DFT results

Q: What does PBEsol give for IGZO (R3m) (biaxial ε∥ = +1.2%, (0001) plane)?
A: The strain perpendicular to the (0001) plane is -1.174 %.

Q: What does LAK give for WSnSe4 (P-6m2)?
A: The density of states within about 0.2 eV of the Fermi energy is 0.230 states/eV per atom.

Task: estimate the PET-OMat-S (machine-learned potential) result for Zr4V4W3Re (C2/m) (uniaxial strain ∥ [100]: +1%).
Answer: mean atomic volume 17.6 Å^3/atom

Q: What does PBE give for Ni3Cu3Sn2 (Pmm2) (uniaxial strain ∥ [001]: +3.6%)?
A: The unit cell dimension a is 4.301 Å, the lattice constant b is 5.351 Å, the c-axis length is 4.809 Å, the mass per unit volume is 9.064 g/cc, the avg. NN distance rNN is 2.620 Å and the shortest bond length from Ni to its first coordination sphere is 2.583 Å.

Q: What does PET-OMAD-S (machine-learned potential) give for Sc2InAl3N6 (Amm2) (biaxial ε∥ = -2%, (001) plane)?
A: The strain energy Es is 9.549 meV atom⁻¹ and the average in-plane stress (tensile positive) is -7.620 GPa.

Task: estimate the BLYP result for Ag2Cu2Al (R3m) (+3.6% uniaxial deformation along [0001], cell otherwise fixed).
Answer: strain energy Es 8.409 meV atom⁻¹ and uniaxial stress (+ tensile, − compressive) 4.266 GPa

Q: What does AM05 give for L12 NiPt3 (Pm-3m)?
A: The magnetic moment is 0.00 μB per atom.

Q: What does PET-OMat-S (machine-learned potential) give for TiV2NbO8 (Cmm2) (uniaxial strain ∥ [001]: -1%)?
A: The strain energy Es is 0.817 meV atom⁻¹ and the uniaxial stress (+ tensile, − compressive) is -2.478 GPa.

Q: What does r2SCAN give for low cristobalite (silicon dioxide) (uniaxial strain ∥ [110]: +2%)?
A: The harmonic average of the effective mass of holes over crystal directions is 1.711 m0.

Q: What does PBE give for Mn2FeNi (P2/m) (biaxial ε∥ = -0.8%, (001) plane) (remark: doubtful)?
A: The longest Ni bond length in the first coordination shell is 2.524 Å and the strain perpendicular to the (001) plane is 0.227 %.

Task: estimate the PBE result for Mg4SeTe3 (P3m1) (biaxial ε∥ = -1%, (0001) plane).
Answer: calculated VBM–CBM gap 1.92 eV

Q: What does PET-MAD-S 1.6+D3(BJ) (machine-learned potential) give for TiPtSi (F-43m)?
A: The enthalpy of formation is -1.04 eV atom⁻¹.

Task: estimate the r2SCAN result for a two-dimensional crystal of Zr2Sn2Te3Se5 (remark: doubtful: it includes the strain energy of another functional's geometry).
Answer: enthalpy of formation -0.77 eV atom⁻¹

Task: estimate the PBEsol result for Mn2PCl (P3m1) (FM spin arrangement).
Answer: magnetic moment 1.50 μB per atom

Q: What does PBEsol give for MoSiC2 (P63mc)?
A: The B0 is 224 GPa.

Task: estimate the PBE+U result for Sr3CaV2O9 (P-62c).
Answer: magnetic moment 0.00 μB per atom

Task: estimate the PBEsol result for hexagonal gallium(III) phosphide.
Answer: mean atomic volume 20.1 Å^3/atom
When GaP (F-43m) is measured, the volume is 20.24 Å³/atom (diffraction).

Q: What does PBE give for BaZn2 (Imma) (-3% biaxial strain in the (001) plane)?
A: The longest Ba bond length in the first coordination shell is 4.458 Å.

Q: What does PBE+D3 give for MgZnBr4 (Cmmm) (remark: doubtful)?
A: The lowest zone-center optical phonon frequency (negative if imaginary) is -27.29 cm^-1.

Task: estimate the HSE06@PBE result for Tl3Br2I (P-6m2) (+1% uniaxial deformation along [0001], cell otherwise fixed).
Answer: calculated VBM–CBM gap 2.25 eV

Task: estimate the r2SCAN result for Mg3Mn3B4O12 (R3).
Answer: magnetic moment 0.23 μB per atom

Task: estimate the PBE result for NbNi3 (Pmmn).
Answer: density of states within about 0.2 eV of the Fermi energy 0.643 states/eV per atom

Task: estimate the PBE result for Fe2Pt2PdNi (Cm) (+3.6% uniaxial deformation along [100], cell otherwise fixed).
Answer: magnetic moment 1.29 μB per atom

Task: estimate the PBE result for Ca2HfRuO6 (P4/mmm) (in the unit cell of Sr2HfRuO6) (remark: doubtful).
Answer: density of states within about 0.2 eV of the Fermi energy 0.248 states/eV per atom, spin polarisation near the Fermi level -67.62 % and highest spin moment of any atom 1.484 μB